First-principles data

Calculations on beta-GaN with PET-OMat-S (machine-learned potential) yield a cell volume per atom of 11.8 Å3/atom. In experiments on GaN (P63mc), the volume is 11.52 Å³/atom (diffraction).